CuSbS2 [C2/c]
functional: r2SCAN
remark: doubtful
hole effective mass (harmonic mean over directions): 0.977 m0

HfTaNb2N4 [P-6m2], P-6m2 atomic arrangement with 40% mixed pairs
functional: PBE+rVV10L
density of states within about 0.4 eV of the Fermi energy: 0.247 states/eV per atom

HfTi6N7 [C2/m], -2.4% [001] uniaxial strain, lateral dimensions fixed
functional: r2SCAN
calculated energy band gap: 0.00 eV

CuZnO2 [P-4m2]
functional: LDA
ΔHf: -1.13 eV per atom

MgZn2S3 [P3m1], biaxial ε∥ = +2%, (0001) plane
functional: LDA
unit-cell parameter a: 3.876 angstrom
lattice parameter c: 9.242 angstrom
ρ_calc: 3.469 g/cm³
mean distance to the closest neighbouring atom: 2.319 angstrom
minimum distance from Zn to its nearest neighbors: 2.294 angstrom
longest Zn bond length in the first coordination shell: 2.343 angstrom

wurtzite AlN [P63mc], -1% biaxial strain in the (0001) plane
functional: PBEsol
wavenumber of the lowest-lying optical phonon at the Brillouin zone centre (negative if imaginary): 231.2 cm⁻¹
average ε∞: 4.542
expt.: unstrained AlN (P63mc): electronic permittivity = 4.6

ordered TaAs0.5P0.5 [Imm2], uniaxial [010] strain of +1.5%
functional: PBE
volume per atom: 16.8 Å^3/atom

LuPO4 [P6222]
functional: PBEsol
ΔHf: -3.04 eV per atom
expt.: LuPO4 (I41/amd): formation enthalpy = -1956 kJ/mol (powder, 298.15 K, oxide-melt solution calorimetry)

ordered PbSe0.6Te0.4 [C2/m], biaxial ε∥ = -0.5%, (001) plane
functional: PBEsol
volume per atom: 30.1 Å^3/atom

boron nitride (BN) [P-6m2]
functional: rev-vdW-DF2
relative total energy (P63/mmc phase taken as zero): -2.47 meV atom⁻¹

PdPtSbPb [P3m1]
functional: PET-OMAD-S (machine-learned potential)
elastic tensor component C44: 38.77 GPa
Poisson's ratio (Voigt–Reuss–Hill average): 0.375
longitudinal acoustic velocity (polycrystalline average): 3.470 km/s
transverse sound velocity vt of the polycrystalline aggregate: 1.554 km/s
Debye temperature (elastic): 189.2 K

Hf2ZrS6, sheet, -0.75% biaxial strain in its plane
functional: PBEsol
EA: 5.31 eV